{"formula": "HfSi (hafnium monosilicide)", "sg": "Cmmm", "xc": "PBEsol", "density of states N(E) averaged over approximately E_F ± 0.2 eV [states/eV per atom]": 0.425, "Fermi velocity averaged over the Fermi surface [10⁵ m/s]": 5.214}
{"formula": "Hf3Ta3BC5", "sg": "Cm", "case": "(001) in-plane biaxial strain of +0.8%", "xc": "r2SCAN", "computed electronic band gap [eV]": 0.00}
{"formula": "Tl2NiSi2O6", "sg": "Fdd2", "xc": "PBE+U", "formation enthalpy [eV per atom]": -2.23}
{"formula": "CuFe", "sg": "P-6m2", "case": "(10-10) in-plane biaxial strain of -2%", "xc": "PBEsol", "magnetic moment [μ_B/atom]": 1.17, "lab value": "unstrained CuFe (alloy, Fm-3m): saturation moment per atom = 1.162 μB (0 K, saturation magnetization)"}